When Zr2Ni7 [C2/m, No. 12] is calculated with PBEsol, the V/N is 12.5 A^3/atom. Measurements on it find a volume of 12.76 Å³/atom (diffraction).
We ran PBEsol on CaPb2SnS4 [P2/m] and found that its V/N is 24.5 A^3/atom.
When Pd4NiAl5 [P4/mmm, No. 123] is calculated with SevenNet-0 (machine-learned potential), the V/N is 14.1 A^3/atom.
We ran PBEsol on strontium copper tungstate [I4/m, No. 87] and found that its V/N is 12.2 A^3/atom. In the lab, Sr2CuWO6 (I4/m) shows a volume of 12.32 Å³/atom (diffraction).